As measured, unstrained SrF2 (Fm-3m) has a volume of 15.54 Å³/atom (diffraction).
Q: What does MACE-MPA-0 (machine-learned potential) give for fluorite-type strontium difluoride ((110) in-plane biaxial strain of +1.2%)?
A: The volume is 17 Å³/atom.

Task: estimate the PET-OMat-S (machine-learned potential) result for Ba8Sb4OH2 [I4/mmm] (-1.2% biaxial strain in the (001) plane).
Answer: volume 35 Å³/atom

Q: What does PBE+D3(BJ) give for ordered W₀.₅Mo₀.₅O₂ [P6̄m2, No. 187]?
A: The volume is 12 Å³/atom.

Q: What does optB88-vdW give for Nb₃W₄ [Cm, No. 8]?
A: The volume is 17 Å³/atom.

In experiments on unstrained LaAlO3 (Pm-3m), the volume is 11.08 Å³/atom (diffraction).
Q: What does PET-OMAD-S (machine-learned potential) give for cubic perovskite lanthanum aluminum oxide (uniaxially strained by -1% along [110])?
A: The volume is 11 Å³/atom.

Task: estimate the DFT-r2SCAN result for TaVWN₃ [Amm2, No. 38] (1.5 GPa).
Answer: volume 10 Å³/atom

Q: What does MACE-MPA-0 (machine-learned potential) give for AlBN₂ [R3m, No. 160]?
A: The volume is 8 Å³/atom.

Task: estimate the DFT-PBEsol result for C15 Laves phase BaPd₂ [Fd3̄m, No. 227] ((001) in-plane biaxial strain of +0.8%).
Answer: volume 21 Å³/atom

Task: estimate the PET-MAD-S 1.6 (machine-learned potential) result for ordered InAs₀.₅Sb₀.₅ [P4̄m2, No. 115].
Answer: volume 25 Å³/atom

Task: estimate the MACE-MPA-0 (machine-learned potential) result for lead scandium tantalum oxide (Pb₂ScTaO₆) [P4/mmm, No. 123].
Answer: volume 14 Å³/atom

Q: What does SevenNet-0 (machine-learned potential) give for RuIrCo [P3m1, No. 156] (6 GPa)?
A: The volume is 13 Å³/atom.

Task: estimate the MACE-MPA-0 (machine-learned potential) result for HfMo2SnO8 [P-4m2].
Answer: volume 11 Å³/atom

Q: What does MACE-MPA-0 (machine-learned potential) give for ScSbO₄ [I4₁/amd, No. 141]?
A: The volume is 13 Å³/atom.

In the lab, TiS2 (C2/m) at ambient pressure shows a volume of 39.12 Å³/atom (diffraction).
Task: estimate the DFT-PBEsol result for titanium disulphide (TiS₂) [P4₂/nmc, No. 137] (4 GPa).
Answer: volume 17 Å³/atom

As measured, LuTe (Fm-3m) has a volume of 26.48 Å³/atom (diffraction).
Q: What does PET-OMat-S (machine-learned potential) give for lutetium monotelluride (LuTe) [P6₃/mmc, No. 194]?
A: The volume is 27 Å³/atom.

Q: What does PET-OMat-S (machine-learned potential) give for YScN₂ [I4₁/amd, No. 141]?
A: The volume is 13 Å³/atom.

Experimentally, SiO2 (P41212) at ambient pressure has a volume of 14.11 Å³/atom (10 K, diffraction).
Q: What does DFT-PBE give for SiO2 [P41212] (at 4 GPa)?
A: The volume is 12 Å³/atom.

Q: What does DFT-PBEsol give for SnGe₃Si₂Sb₈ [Pm, No. 6]?
A: The volume is 29 Å³/atom.

Task: estimate the DFT-PBE result for CsRbSr₂Cl₆ [Amm2, No. 38] ((001) in-plane biaxial strain of +0.5%).
Answer: volume 34 Å³/atom

Q: What does SevenNet-0 (machine-learned potential) give for Zn₂SnGeO₆ [R3, No. 146] ((101̄0) in-plane biaxial strain of -3%)?
A: The volume is 10 Å³/atom.

Q: What does MACE-MPA-0 (machine-learned potential) give for RuFeTe₄ [P2/m, No. 10]?
A: The volume is 22 Å³/atom.

Q: What does PET-OMat-S (machine-learned potential) give for SnGe₂Te₂Se [P1, No. 1]?
A: The volume is 29 Å³/atom.

Task: estimate the revPBE+D3(BJ) result for PbSnBi₂ [R3m, No. 160].
Answer: volume 32 Å³/atom

Q: What does PET-OMat-S (machine-learned potential) give for MnCoSn2 [Fm-3m] (-1.6% biaxial strain in the (111) plane) (remark: not the ground state)?
A: The volume is 16 Å³/atom.

Measurements on Si2N2O (Cmc21) find a volume of 11.70 Å³/atom (diffraction).
Task: estimate the PET-OMat-S (machine-learned potential) result for sinoite (disilicon dinitride oxide).
Answer: volume 12 Å³/atom

Q: What does DFT-PBE give for Co₂OS [P4̄m2, No. 115] (ferromagnetic (110) planes stacked antiferromagnetically)?
A: The volume is 12 Å³/atom.

Q: What does DFT-PBEsol give for TaCuAl₁₀ [R3̄, No. 148] (uniaxially strained by +2% along [0001])?
A: The volume is 16 Å³/atom.

Task: estimate the SevenNet-l3i5 (machine-learned potential) result for TiMo [Cmmm, No. 65].
Answer: volume 16 Å³/atom

In experiments on BiTaO4 (Pnna), the volume is 13.72 Å³/atom (diffraction).
Task: estimate the AM05 result for BiTaO4 [Cmmm].
Answer: volume 14 Å³/atom

Measurements on Ge (Fd-3m) find a volume of 22.63 Å³/atom (diffraction).
Q: What does LAK give for diamond-cubic Ge [Fd-3m]?
A: The volume is 24 Å³/atom.

Q: What does Stillinger-Weber (force field) give for HgZnSSe [P3m1, No. 156]?
A: The volume is 24 Å³/atom.

Task: estimate the DFT-PBEsol result for ordered ZnSe₀.₅Te₀.₅ [P4̄m2, No. 115] ((100) in-plane biaxial strain of -0.5%).
Answer: volume 25 Å³/atom